First-principles data

GFN1-xTB (tight binding) predicts that 2H-WS2 (P63/mmc) (-1.5% biaxial strain in the (0001) plane) (remark: without LO-TO splitting) has a top zone-centre optical mode of 458 cm^-1. When unstrained WS2 (P63/mmc) is measured, the highest zone-centre phonon is 438.3 cm⁻¹ (powder, 300 K, infrared reflectance).